TiO2-II (Pbcn): theory against experiment

Bulk modulus
- calculated, MACE-MPA-0 (machine-learned potential): 187.6 GPa
- calculated, r²SCAN+rVV10: 233 GPa
- calculated, r²SCAN+U+rVV10: 235 GPa
- calculated, PET-OMat-S (machine-learned potential): 200.2 GPa
- calculated, DFT (r2SCAN): 229 GPa
- calculated, Buckingham (force field): 226.5 GPa
- calculated, rigid-ion Morse (force field): 221.3 GPa
- calculated, the RPA on the bulk modulus (on r²SCAN's orbitals): 232 GPa
- calculated, r²SCAN+U: 231 GPa
- calculated, GFN1-xTB (tight binding): 147.2 GPa
- calculated, DFT (PBEsol): 222.5 GPa
- lab: 206 GPa (quasi-hydrostatic compression in a laser-heated diamond anvil cell)
- lab: 258 GPa (powder)

Density
- calculated, DFT-LDA: 4.455 g/cm³
- calculated, hybrid DFT (HSE06): 4.37 g/cm³
- calculated, r²SCANh: 4.37 g/cm³
- calculated, DFT (PBE): 4.211 g/cm³
- calculated, r²SCAN+U: 4.31 g/cm³
- calculated, HSE06+D3: 4.46 g/cm³
- calculated, DFT (PBEsol): 4.349 g/cm³
- calculated, r²SCAN+U+rVV10: 4.34 g/cm³
- calculated, DFT (r2SCAN): 4.33 g/cm³
- calculated, r²SCAN+rVV10: 4.35 g/cm³
- lab: 4.37 g/cm³ (srilankite)
- lab: 4350 kg/m³, or 4.35 g/cm³ (α-PbO2 type, orthorhombic, theoretical (X-ray) density)